DFT-LDA run on ordered PbS0.5Se0.5 (No. 156) (remark: without LO-TO splitting) finished: highest zone-center phonon frequency = 161 cm⁻¹
r2SCAN+D3(BJ) run on ordered In0.25Al0.75Sb0.5As0.5 (No. 38) (remark: without LO-TO splitting) finished: highest zone-center phonon frequency = 351 cm⁻¹
rev-vdW-DF2 run on h-BN (P63/mmc), +2.25% shear strain between [1-100] and [11-20] (remark: without LO-TO splitting) finished: highest zone-center phonon frequency = 1360 cm⁻¹ [experiment: unstrained BN (hexagonal, AA' stacking, P63/mmc): highest zone-centre phonon = 1366 cm⁻¹ (Raman spectroscopy)]
PET-OMat-S (machine-learned potential) run on Ir2NiSi6 (No. 164) (remark: without LO-TO splitting) finished: highest zone-center phonon frequency = 357 cm⁻¹
PBE+D3(BJ) run on ordered In0.25Ga0.75Se0.5S0.5 (No. 156), -1.5% uniaxial strain parallel to [1-100] (remark: without LO-TO splitting) finished: highest zone-center phonon frequency = 324 cm⁻¹
GGA-PBEsol run on Cs2SrV4O12 (No. 123) (remark: without LO-TO splitting) finished: highest zone-center phonon frequency = 989 cm⁻¹
GGA-PBEsol run on scandium mononitride (No. 186), fixed InN cell (remark: without LO-TO splitting) finished: highest zone-center phonon frequency = 518 cm⁻¹ [experiment: ScN (Fm-3m): highest zone-centre phonon = 340.7 cm⁻¹ (film, spectroscopic ellipsometry)]
PET-OMAD-S (machine-learned potential) run on SnGe3S4 (C2/m) (remark: without LO-TO splitting) finished: highest zone-center phonon frequency = 237 cm⁻¹
r²SCAN run on MgTi (No. 166), fixed MgHf cell (remark: without LO-TO splitting) finished: highest zone-center phonon frequency = 216 cm⁻¹
r²SCAN run on Ga2BSbAs2 (No. 156) (remark: without LO-TO splitting) finished: highest zone-center phonon frequency = 605 cm⁻¹
SevenNet-l3i5 (machine-learned potential) run on SnGe3Si8 (No. 156) (remark: without LO-TO splitting) finished: highest zone-center phonon frequency = 433 cm⁻¹
PBE+D3(BJ) run on HfSSe (No. 10), +1% uniaxial strain parallel to [001] (remark: without LO-TO splitting) finished: highest zone-center phonon frequency = 310 cm⁻¹
GGA-PBE run on ordered CdS0.5Se0.5 (No. 115), uniaxially strained by +2% along [100], zero transverse strain (remark: without LO-TO splitting) finished: highest zone-center phonon frequency = 228 cm⁻¹
r²SCAN run on SnWO5 (No. 26), -2% uniaxial strain parallel to [001] (remark: without LO-TO splitting) finished: highest zone-center phonon frequency = 1038 cm⁻¹
RPBE run on RbPb2PBr2 (No. 187), ε_biax = +1% in the (0001) plane (remark: without LO-TO splitting) finished: highest zone-center phonon frequency = 188 cm⁻¹
PW91 run on B2AsSb (No. 156), ε_biax = -1.6% in the (0001) plane (remark: without LO-TO splitting) finished: highest zone-center phonon frequency = 658 cm⁻¹
CHGNet 0.3.0 (machine-learned potential) run on WSeTe, freestanding sheet, biaxial in-plane strain ε = +1% (remark: without LO-TO splitting) finished: highest zone-center phonon frequency = 233 cm⁻¹
PET-OMat-S (machine-learned potential) run on Pd3Ag3Sn2 (No. 6) (remark: without LO-TO splitting) finished: highest zone-center phonon frequency = 189 cm⁻¹
optB88-vdW run on TiAsCl (P3m1), +3% biaxial strain in the (0001) plane (remark: without LO-TO splitting) finished: highest zone-center phonon frequency = 302 cm⁻¹
SevenNet-0 (machine-learned potential) run on ordered Ga0.5Al0.5N (No. 160), [11-20], [1-100] shear strain component = +2.25% (remark: without LO-TO splitting) finished: highest zone-center phonon frequency = 672 cm⁻¹
GGA-PBE run on nickel(II) chloride, freestanding sheet (remark: without LO-TO splitting) finished: highest zone-center phonon frequency = 269 cm⁻¹
r²SCAN run on alpha-NiS (P63/mmc) (remark: without LO-TO splitting) finished: highest zone-center phonon frequency = 296 cm⁻¹ [experiment: NiS (R3m): highest zone-centre phonon = 370 cm⁻¹ (Raman)]
SevenNet-0 (machine-learned potential) run on HfVN2 (No. 187) (remark: without LO-TO splitting) finished: highest zone-center phonon frequency = 581 cm⁻¹
GGA-PBEsol run on ordered SnS0.5Te0.5 (No. 123), pressurized to 0.5 GPa (remark: without LO-TO splitting) finished: highest zone-center phonon frequency = 118 cm⁻¹
PET-MAD-S 1.6 (machine-learned potential) run on C15 HfCr2 (remark: without LO-TO splitting) finished: highest zone-center phonon frequency = 310 cm⁻¹
GGA-PBEsol run on Si2GeSn (Pmm2), +4.5% shear strain between [100] and [001] (remark: without LO-TO splitting) finished: highest zone-center phonon frequency = 449 cm⁻¹
PET-MAD-S 1.6 (machine-learned potential) run on RbMg2AsS (No. 119) (remark: without LO-TO splitting) finished: highest zone-center phonon frequency = 404 cm⁻¹
EAM (force field) run on PtPdCo2 (No. 47) (remark: without LO-TO splitting) finished: highest zone-center phonon frequency = 256 cm⁻¹
GGA-PBE run on wurtzite aluminum nitride, uniaxially strained by -4.5% along [11-20], zero transverse strain (remark: without LO-TO splitting) finished: highest zone-center phonon frequency = 739 cm⁻¹ [experiment: AlN (F-43m): highest zone-centre phonon = 646 cm⁻¹ (film, infrared spectroscopic ellipsometry)]
GGA-PBEsol run on ordered Sc0.5Al0.5N (No. 156), pressurized to 20 GPa (remark: without LO-TO splitting) finished: highest zone-center phonon frequency = 757 cm⁻¹
PET-OMAD-S (machine-learned potential) run on HfMoN2 (No. 187), ε_biax = -4.5% in the (0001) plane (remark: without LO-TO splitting) finished: highest zone-center phonon frequency = 722 cm⁻¹
SevenNet-0 (machine-learned potential) run on ordered K3OBr0.5I0.5 (No. 123) (remark: without LO-TO splitting) finished: highest zone-center phonon frequency = 300 cm⁻¹